Calculated properties

ordered Sn1.5Ge1.5N4 in R3, rhombohedral
functional: vdW-DF-cx
calculated smallest direct gap: 0.776 eV

rutile titanium dioxide, biaxially strained by +2.4% in the (110) plane
functional: GFN1-xTB (tight binding)
calculated smallest direct gap: 1.440 eV
observed: unstrained TiO2 (rutile, P42/mnm): smallest direct gap = 3.2 eV

cesium carbonate (Cs2CO3) in P6_3/mcm, hexagonal, at the lattice parameters of Tl2CO3
functional: PBE
calculated smallest direct gap: 3.667 eV

gallium(III) oxide (Ga2O3) in R-3c, rhombohedral, at the lattice parameters of Al2O3
functional: GLLB-SC
calculated smallest direct gap: 6.516 eV
observed: unstrained Ga2O3 (corundum, R-3c): smallest direct gap = 5.32 eV

K3TaO8 in I-42m, tetragonal, biaxially strained by +0.8% in the (001) plane
functional: SCAN
calculated smallest direct gap: 3.946 eV

YSc4InN6 in Amm2, -1.2% biaxial strain in the (001) plane
functional: rev-vdW-DF2
calculated smallest direct gap: 1.038 eV

CaPbTi2O6 in P4/mmm
functional: HSE06
calculated smallest direct gap: 3.399 eV

ordered Ga0.5Al0.5N in P3m1, trigonal
functional: GW (G0W0 from PBE)
calculated smallest direct gap: 4.303 eV

PbSrZr2O6 in Amm2, on the lattice of BaSrZr2O6
functional: HSE06@PBE
calculated smallest direct gap: 5.028 eV

CaSc2Si2O8 in P-3c1, trigonal
functional: HSE06
calculated smallest direct gap: 6.339 eV

ordered Si0.5Ge0.5 in Cm, monoclinic, uniaxial strain ε = -1.2% along [010]
functional: LDA
calculated smallest direct gap: 0.612 eV

YInSe2Cl2, atomically thin sheet
functional: PBE
calculated smallest direct gap: 2.436 eV

Ga6PAs5 in Cm, monoclinic, biaxially strained by -2.25% in the (001) plane
functional: HSE06@PBE
calculated smallest direct gap: 1.307 eV

GaBP2 in P-4m2, tetragonal, at the lattice parameters of AlBP2
functional: GW (G0W0 from PBEsol)
calculated smallest direct gap: 1.452 eV

ordered In0.5Sc0.5N in Cm, monoclinic, at the lattice parameters of InGaN2
functional: PBEsol0
calculated smallest direct gap: 3.787 eV

MgZn3O4 in Amm2
functional: GW (G0W0 from PBE)
calculated smallest direct gap: 2.639 eV
observed: MgZn3O4 (alloy, P63mc): band gap = 3.83 eV (film, optical absorption)